Computed values

Calculations on LaSn2 in Cmmm with SevenNet-0 (machine-learned potential) yield a formation energy of -0.71 eV/atom.
With LAK, we obtain for VZr2NbO8 in I-4 a net magnetic moment of 0.17 μB/atom.
With GGA-PBEsol, we obtain for Ni at the Al position in ordered Mg₀.₅Zn₀.₅Al₂S₄ in I4̄m2, no. 119 (1 in 8) a substitution energy of 2.56 eV.
Calculations on a neutral Se vacancy (next to 3 Hf) in Hf3SnSe8 in P-3m1 (36-atom cell) with optB88-vdW yield a density of states within about 0.4 eV of the Fermi level of 0.135 states/eV per atom.
With SevenNet-l3i5 (machine-learned potential), we obtain for a neutral F interstitial in Ca3PbF8 in P4/mmm (24-atom cell, from the pure elements) a formation energy of -0.81 eV.
Calculations on Au₃Bi(100) surface in Pmmn, no. 59 (4.6 Å film) with GGA-PBE yield a surface energy of 0.67 J/m2.
With WC, we obtain for Sr₂PdZnSi₆(010) surface in Cm, no. 8 (6.6 Å film) (remark: doubtful) a density of states within about 0.2 eV of the Fermi level of 0.348 states/eV per atom.
With GGA-PBEsol, we obtain for SnPb₂CGe₂ in P3m1, no. 156 a density of states within about 0.4 eV of the Fermi level of 0.259 states/eV per atom.
Calculations on Sb at the S position in ordered CdS₀.₅Se₀.₅ in P3m1, no. 156 (1 in 9) with GGA-PBE yield a net spin moment of the cell of 1 μB and a largest spin moment on one atom of 0.220 μB.
With DFT-LDA, we obtain for HfMoCN(112̄0) surface in P3m1, no. 156 (8.9 Å film) (remark: doubtful: it includes the strain energy of another functional's geometry) a surface energy of 3.24 J/m2.
With GGA-PBEsol, we obtain for Zr substituting for Ta in Ta2NbCN2 in Amm2 (8.33% Zr) a density of states within about 0.4 eV of the Fermi level of 0.266 states/eV per atom.
Calculations on SrAu₂Ge₂ in Fmmm, no. 69 with PET-MAD-S 1.6 (machine-learned potential) yield a volume of 21.4 Å³/atom. As measured, SrAu2Ge2 (I4/mmm) has a volume of 21.05 Å³/atom (diffraction).
With DFT-LDA, we obtain for a neutral Ge-on-Sn antisite (next to 3 Ge and 1 Sn) in Ge2Sn3 in C2/m (30-atom cell, Sn-rich) (remark: doubtful: it includes the strain energy of another functional's geometry) a formation energy of 0.20 eV.
With HSE06@PBE, we obtain for the (11-20) surface of Al2PSb in P3m1 (4.1 Å film) a theoretical band gap of 2.35 eV.
Calculations on tetragonal cesium superoxide with GGA-PBE yield a density of states within about 0.2 eV of the Fermi level of 2.236 states/eV per atom and a mean Fermi velocity of 0.843 10⁵ m/s.
With GGA-PBE, we obtain for Cd₃In(101̄0) surface in R3̄m, no. 166 (4.8 Å film) a work function of 3.86 eV.